Calculated properties

monoclinic Sr3Zn6Al3SiGe2 [C2, #5]
functional: r2SCAN meta-GGA
mean atomic volume: 19.9 Å³/atom

Pd7InSb2 [I4/mmm]
functional: r2SCAN meta-GGA
mean atomic volume: 17.9 Å³/atom

monoclinic Ga2Al3PSb3As [C2, #5]
functional: r2SCAN meta-GGA
mean atomic volume: 26.0 Å³/atom

Ru8Si [C2/m]
functional: MACE-MPA-0 (machine-learned potential)
mean atomic volume: 13.8 Å³/atom

orthorhombic Ti3VIn2 [Amm2, #38]
functional: DFT (PBEsol)
mean atomic volume: 17.3 Å³/atom

hexagonal BiSeBr [P63mc, #186]
functional: rev-vdW-DF2
mean atomic volume: 31.7 Å³/atom

LuCu2Si2 [I4/mmm]
functional: r2SCAN meta-GGA
mean atomic volume: 15.0 Å³/atom

tetragonal YbSb2O4Cl [P4/mmm, #123]
functional: DFT (PBEsol)
mean atomic volume: 14.9 Å³/atom

monoclinic Cs4Li4SeS3 [Cm, #8]
functional: HSE06 hybrid DFT
mean atomic volume: 36.4 Å³/atom

monoclinic Ti2Pt6CuAg3 [Cm, #8]
functional: PET-OMAD-S (machine-learned potential)
mean atomic volume: 15.0 Å³/atom

orthorhombic Li2BaP2 [Fmmm, #69]
functional: r2SCAN meta-GGA
mean atomic volume: 20.2 Å³/atom

orthorhombic LaPdGe2 [Cmcm, #63]
functional: DFT (PBEsol)
mean atomic volume: 20.6 Å³/atom

rhombohedral Ni3C
functional: HSE06 hybrid DFT
mean atomic volume: 9.5 Å³/atom

monoclinic MgZnSiO4 [P2/m, #10]
functional: DFT (PBEsol)
mean atomic volume: 9.0 Å³/atom

1T-TaS2
functional: rev-vdW-DF2
mean atomic volume: 19.1 Å³/atom
measured: TaS2 (Fmm2): volume = 35.06 Å³/atom (diffraction)

Ti4Pt2Si3Ge [Amm2]
functional: PET-MAD-S 1.6 (machine-learned potential)
mean atomic volume: 15.0 Å³/atom